Computed values

## Sr3WN3 (space group P63/m)
GGA-PBEsol results
volume: 20.2 Å³/atom

## Bi₂Mn₄Se₇ (space group R3m, rhombohedral)
r2SCAN+rVV10 results
Se p-orbital contribution to the top of the valence band: 73 %

## RbMnFeS₃ (space group C222₁, orthorhombic), double counting: fixed, kelvin: 600
PBEsol+DMFT at 600 K with a fixed double counting, paramagnetic results
DMFT long-time local moment along one axis in the paramagnetic state, maximum over sites: 3.4 Bohr magnetons
highest DMFT-calculated instantaneous local moment along the quantization axis: 3.66 Bohr magnetons

## La2MnSiN4 (space group I-4)
r2SCAN meta-GGA results
formation energy per atom: -1.17 eV/atom

## KSr3SiCl3 (space group Pm-3m)
HSEsol results
volume: 29.6 Å³/atom

## FeNbO₄ (space group I4₁md, tetragonal)
r2SCAN+rVV10 results
magnetic moment: 0.00 Bohr magnetons per atom

## K2Li3InTe4 (space group Ibam)
HSEsol results
calculated VBM–CBM gap: 2.40 eV

## Na₂GeB₃ (space group R-3m, rhombohedral)
mBJ results
calculated E_g^dir − E_g (mBJ): 0.18 eV

## V4SeS3 (space group P-6m2)
r2SCAN meta-GGA results
theoretical density: 4.79 g cm⁻³
energy above the lowest-energy combination of other phases: 14 meV atom⁻¹
cohesive energy: 5.00 eV/atom

## zincblende BP
r2SCAN meta-GGA results
theoretical density: 2.97 g cm⁻³
energy above the lowest-energy combination of other phases: -294 meV atom⁻¹
cohesive energy: 5.27 eV/atom
observed: density = 2.9 g/cm³, cohesive energy = 5.14 eV per atom (with the zero-point energy taken out)

## K₃Cr(O₂)₄ (space group I-42m, tetragonal)
r2SCAN+U results
theoretical density: 2.91 g cm⁻³
energy above the lowest-energy combination of other phases: 172 meV atom⁻¹
observed: density = 2.89 g/cm³ (tetragonal)

## Li₂GeO₃ (space group Aem2, orthorhombic)
GGA-PBE results
magnetic moment: 0.00 Bohr magnetons per atom

## Ni₂NbO₃F₃ (space group Pmn2₁, orthorhombic)
r2SCAN+U results
theoretical density: 5.08 g cm⁻³

## Pb2FeVO6 (space group I4mm)
r2SCAN+U results
magnetic moment: 0.00 Bohr magnetons per atom

## La(AsF6)F2 (space group C2/c)
r2SCAN meta-GGA results
magnetic moment: 0.00 Bohr magnetons per atom

## NaBeSb (space group P6₃/mmc, hexagonal)
HSE06 hybrid DFT results
calculated minimum direct energy gap: 2.12 eV
theoretical density: 3.69 g cm⁻³
energy above the lowest-energy combination of other phases: -4 meV atom⁻¹
observed: density = 3.71 g/cm³ (Ni2In type, directly measured density)

## AgPbIrF₆ (space group P312, trigonal)
HSE06 hybrid DFT results
calculated minimum direct energy gap: 3.69 eV

## TlBi2O4I (space group P4/mmm)
an optimally tuned hybrid with spin-orbit coupling results
calculated VBM–CBM gap: 2.33 eV

## CrCl₂ (space group Pnnm, orthorhombic), double counting: following, kelvin: 600
PBEsol+DMFT at 600 K, paramagnetic results
DMFT band gap in the paramagnetic phase: 1.6 eV
DMFT long-time local moment along one axis in the paramagnetic state, maximum over sites: 3.9 Bohr magnetons

## Pt₅Cu₄Sb (space group P-1, triclinic)
r2SCAN, from the Fermi surface results
mean plasma frequency: 5.28 eV

## LiMnSbSe₄ (space group I-4, tetragonal)
r2SCAN meta-GGA results
formation energy per atom: -0.61 eV/atom

## Y₄Ir₂CuBr₂ (space group I4/mmm, tetragonal)
GGA-PBE results
formation energy per atom: -0.91 eV/atom

## ZrTeI (space group R-3m, rhombohedral)
r2SCAN+rVV10 results
formation energy per atom: -1.02 eV/atom

## SrGa₂SiSe₆ (space group P1, triclinic)
GGA-PBE results
theoretical density: 4.38 g cm⁻³
energy above the lowest-energy combination of other phases: 43 meV atom⁻¹
cohesive energy: 3.55 eV/atom